Calculated properties

Calculations on orthorhombic NiFe₃B₂ (space group Fmm2) with PET-OMat-S (machine-learned potential) yield a Hill-averaged shear modulus GH of 112.5 GPa, a Hill-averaged Young's modulus of 288.7 GPa, an isotropic Poisson ratio (VRH) of 0.282, an aggregate compressional wave velocity VP of 6.976 km/s, a transverse wave speed cT in a polycrystalline solid of 3.842 km/s and a θD^el of 613.0 K.
With PBE+rVV10L, we obtain for the (100) face of tetragonal Ir₃V (space group I4/mmm) (t_film = 9.5 Å) an electronic DOS in a window of about ±0.2 eV centered on the Fermi energy of 1.054 states/eV per atom.
Calculations on neutral S on the Se site (SSe) in trigonal ordered ZnS₀.₇₅Se₀.₂₅ (space group P3m1) (32-site supercell, all Δμ = 0 relative to the elemental phases) with PET-OMat-S (machine-learned potential) yield a defect formation enthalpy ΔHf of -0.27 eV.
Calculations on Zr incorporated on the Y sublattice (ZrY) (site 3 of 3) in rhombohedral Sc₄Y₃N₇ (space group R3m) (substituted fraction x = 1/9) with DFT (r2SCAN) yield a length of lattice vector a of 3.295 Å, a length of lattice vector c of 56.41 Å, an average bond length at the dopant site (6 nearest neighbors) of 2.273 Å and a ΔV_atom/V_atom of -1.100 %.
Calculations on neutral H in an interstitial position (Hᵢ) in rhombohedral Ti₂CN (space group R-3m) (periodic cell with 28 atoms) with DFT-PBEsol yield an electronic DOS in a window of about ±0.4 eV centered on the Fermi energy of 0.318 states/eV per atom.
Calculations on the (001) face of monoclinic ordered Hf₀.₅Ti₀.₅O₂ (space group P2₁) (t_film = 5.1 Å) with DFT-PBEsol yield an average nearest-neighbor distance of 1.886 Å, a distance between the top and bottom atomic planes of the slab of 4.253 Å and a minimum interatomic distance of 1.851 Å.
With DFT (r2SCAN), we obtain for cubic ordered Na₂Se₀.₇₅S₀.₂₅ (space group Pm-3m) a me* of 0.27 mₑ.
Calculations on the (010) surface of Fe3CoNi2 (space group C2/m) (5.4 Å film) with DFT (r2SCAN) yield an electronic DOS in a window of about ±0.2 eV centered on the Fermi energy of 0.840 states/eV per atom, a DOS spin polarization near EF of -68.38 % and a largest local magnetic moment (spin contribution) of 3.174 μB.
With DFT-PBEsol, we obtain for cubic ZnNiSb (space group F-43m) a V/N of 16.7 A^3/atom.
With LAK, we obtain for tetragonal ordered In₀.₂₅Ga₀.₂₅Al₀.₅N (space group I-4) a calculated largest spacing between adjacent energy levels near the Fermi level of 2.778 eV and a calculated energy gap between occupied and unoccupied states of 2.778 eV.
Calculations on the (100) face of orthorhombic CrYO₃ (space group Pnma) (t_film = 11.2 Å) with MACE-MPA-0 (machine-learned potential) (remark: not the ground state) yield a specific surface energy of 1.43 J/m².
Calculations on CsRbB2C14 (space group Imm2) with DFT-PBEsol yield a me* of 0.10 mₑ.
Calculations on the (100) face of orthorhombic ordered Ga₀.₈Al₀.₂As (space group Imm2) (t_film = 4.0 Å) with DFT-PBEsol yield an average nearest-neighbor distance of 2.407 Å, a distance between the top and bottom atomic planes of the slab of 2.531 Å and a minimum interatomic distance of 2.406 Å.
With DFT (LDA), we obtain for neutral Ga on the In site (GaIn) in trigonal GaInBAs₃ (space group P3m1) (periodic cell with 24 atoms) an electronic DOS in a window of about ±0.4 eV centered on the Fermi energy of 0.067 states/eV per atom.
With rev-vdW-DF2, we obtain for a 2D form of orthorhombic ordered GeS₀.₅Se₀.₅ (space group Pmc2₁) (1 layer thick) a formation enthalpy of -0.19 eV per atom.
Calculations on W incorporated on the Re sublattice (WRe) in cubic RuReTi₂ (space group Fm-3m) (substituted fraction x = 1/8) with DFT-PBE yield an electronic DOS in a window of about ±0.4 eV centered on the Fermi energy of 0.698 states/eV per atom.
Calculations on the (11-20) face of rhombohedral PtMgO₂ (space group R-3m) (t_film = 7.4 Å) with DFT-PBE yield a work function Φ of 4.41 eV.
Calculations on a neutral Te vacancy defect (VTe) in trigonal ZrSeTe (space group P3m1) (27-site supercell, all Δμ = 0 relative to the elemental phases) with PBE+D3(BJ) yield a defect formation enthalpy ΔHf of 2.58 eV.
With DFT (r2SCAN), we obtain for Ru2PtNi2Al5 (space group P4/mmm) a length of lattice vector a of 3.012 Å, a length of lattice vector c of 14.26 Å, a density ρ of 8.339 g/cm³, an average nearest-neighbor distance of 2.525 Å and a minimum interatomic distance of 2.481 Å.
With DFT-PBE, we obtain for the (100) surface of LiFeP (space group P4/nmm) (9.1 Å film) (remark: doubtful) a work function Φ of 4.24 eV.
With PET-MAD-S 1.6 (machine-learned potential), we obtain for hexagonal Ru₆YLaSi₄ (space group P6/mmm) a highest Γ-point phonon frequency of the simulation cell of 436.3 cm-1.
Calculations on the (010) face of monoclinic Ga₂S₃ (space group Cc) (t_film = 6.4 Å) with DFT (LDA) (remark: doubtful: it includes the strain energy of another functional's geometry) yield a specific surface energy of 0.55 J/m².
With DFT-PBEsol, we obtain for a neutral Si vacancy defect (VSi) in tetragonal ordered Sn₀.₂Si₀.₈C (space group I-4) (periodic cell with 30 atoms) (remark: doubtful) a largest local magnetic moment (spin contribution) of 0.201 μB.
Calculations on the (010) face of orthorhombic SrCl₂ (space group Pnnm) (t_film = 13.3 Å) with DFT-PBEsol yield a calculated direct band gap of 5.063 eV. In the lab, bulk SrCl2 (Fm-3m) shows a band gap of 7.5 eV (Cl K and L2).
With PET-OMat-S (machine-learned potential), we obtain for the (100) face of orthorhombic InNiPdSb (space group Pmn2₁) (t_film = 5.5 Å) a specific surface energy of 0.88 J/m².
With DFT (LDA), we obtain for a neutral N vacancy defect (VN) (site 1 of 4) in orthorhombic Sc₄InYN₆ (space group Cmmm) (24-site supercell, all Δμ = 0 relative to the elemental phases) a defect formation enthalpy ΔHf of 2.25 eV.
Calculations on a neutral Al vacancy defect (VAl) (8-fold site) in tetragonal Al₂Ti₃Y₃C₂ (space group P4mm) (30-site supercell, all Δμ = 0 relative to the elemental phases) with DFT (r2SCAN) yield a defect formation enthalpy ΔHf of 3.27 eV.
With DFT-PBE, we obtain for the (11-20) face of AlB2-type VB₂ (space group P6/mmm) (t_film = 7.5 Å) a specific surface energy of 3.12 J/m².
With DFT-PBE, we obtain for the (110) surface of zinc-blende GaAs (space group F-43m) (10.0 Å film) an electron affinity χ of 4.03 eV. Measurements on it find an electron affinity of 4.07 eV (single crystal, (110) face, photoelectric threshold minus gap).
With WC, we obtain for the (110) face of tetragonal Ti₂HfN₃ (space group I4/mmm) (t_film = 4.3 Å) a work function Φ of 2.08 eV.
With HSEsol, we obtain for the (11-20) surface of LaAgO2 (space group P63/mmc) (9.6 Å film) a calculated E_gap of 3.57 eV.
With DFT-PBEsol, we obtain for Ca2Pd3Ge (space group R-3m) an electronic DOS in a window of about ±0.4 eV centered on the Fermi energy of 0.365 states/eV per atom.